compound, space group, system, method, remark, result, expt.
Cd6MgSeTe6, R3m, "Zn on the Cd site (Zn_Cd) (site 4 of 6), with 5.56% zinc", r2SCAN+D4+SOC, -, calculated widest band gap in the vicinity of the Fermi level 0.985 eV; calculated energy gap between occupied and unoccupied states 0.985 eV, -
AsCs2Te3, P21/c, -, PBEsol+D3(BJ), -, calculated widest band gap in the vicinity of the Fermi level 0.805 eV; calculated energy gap between occupied and unoccupied states 0.805 eV, -
Al6AsSb5, Cm, "neutral vacant Sb site (Va_Sb) (site 3 of 5), simulation box of 48 atoms", HSE, -, calculated widest band gap in the vicinity of the Fermi level 0.554 eV; calculated energy gap between occupied and unoccupied states 0.000 eV, -
wurtzite GaN, P63mc, "Sc substituting for Ga, 1 in 18", r2SCAN0, -, calculated widest band gap in the vicinity of the Fermi level 4.297 eV; calculated energy gap between occupied and unoccupied states 4.297 eV, "undoped GaN (hexagonal, P63mc): band gap = 3.44 eV (298 K)"
hexagonal GeSb4Te7, -, "Cu on the Sb site (Cu_Sb) (site 2 of 2), 1 of 12 replaced", HSE, -, calculated widest band gap in the vicinity of the Fermi level 0.554 eV; calculated energy gap between occupied and unoccupied states 0.000 eV, "GeSb4Te7 (amorphous): optical gap = 0.5 eV (film, optical transmission)"
La4MnOS6, P63mc, -, DD-RSH-CAM, not the ground state, calculated widest band gap in the vicinity of the Fermi level 3.664 eV; calculated energy gap between occupied and unoccupied states 3.664 eV; largest on-site spin moment 4.608 Bohr magnetons, -
At2Cd, -, "neutral vacant At site (Va_At) in a sheet, simulation box of 36 atoms", r²SCAN, -, calculated widest band gap in the vicinity of the Fermi level 2.278 eV; calculated energy gap between occupied and unoccupied states 0.000 eV, -
AlN6Sc4Y, Pmm2, -, DD-RSH-CAM, -, calculated widest band gap in the vicinity of the Fermi level 1.341 eV; calculated energy gap between occupied and unoccupied states 1.341 eV, -
C4N6Ni, P42/mnm, "Ga on the C site (Ga_C), 1 of 16 replaced", RS-DDH, -, calculated widest band gap in the vicinity of the Fermi level 3.710 eV; calculated energy gap between occupied and unoccupied states 3.710 eV; total magnetization of the cell 7 Bohr magnetons; largest on-site spin moment 1.746 Bohr magnetons, -
rhombohedral BaCN2, -, -, HSE, -, calculated widest band gap in the vicinity of the Fermi level 3.290 eV; calculated energy gap between occupied and unoccupied states 3.290 eV, -
AsB8N3P4, Pmm2, "neutral antisite B on the As sublattice (B_As), simulation box of 64 atoms", r2SCAN+SOC, -, calculated widest band gap in the vicinity of the Fermi level 0.203 eV; calculated energy gap between occupied and unoccupied states 0.203 eV, -
α-PbO2-type SnO2, Pbcn, "Lu substituting for Sn, 12.5% Lu", HSE, -, calculated widest band gap in the vicinity of the Fermi level 2.749 eV; calculated energy gap between occupied and unoccupied states 0.000 eV; total magnetization of the cell 1 Bohr magnetons; largest on-site spin moment 0.250 Bohr magnetons, "SnO2 (Pbcn): band gap = 3.74 eV (film, optical transmission)"
AlLi2Se4Tl, I-4, "neutral vacant Al site (Va_Al), simulation box of 40 atoms", mTASK, doubtful, calculated widest band gap in the vicinity of the Fermi level 0.824 eV, -
Ga7InP8, R3m, "Si on the Ga site (Si_Ga) (site 3 of 7), 1 of 21 replaced", HSE, -, calculated widest band gap in the vicinity of the Fermi level 1.560 eV; calculated energy gap between occupied and unoccupied states 0.000 eV, -
CSi, P3m1, -, GFN1-xTB (tight binding), -, calculated widest band gap in the vicinity of the Fermi level 2.223 eV; calculated energy gap between occupied and unoccupied states 2.223 eV, "CSi (4H, P63mc): band gap = 3.25 eV (indirect)"
I4K2NaTl, P2/m, "neutral vacant I site (Va_I) (next to 3 K, 2 Na and 1 Tl), simulation box of 32 atoms", HSE, -, calculated widest band gap in the vicinity of the Fermi level 2.835 eV; calculated energy gap between occupied and unoccupied states 0.797 eV; total magnetization of the cell 1 Bohr magnetons; largest on-site spin moment 0.117 Bohr magnetons, -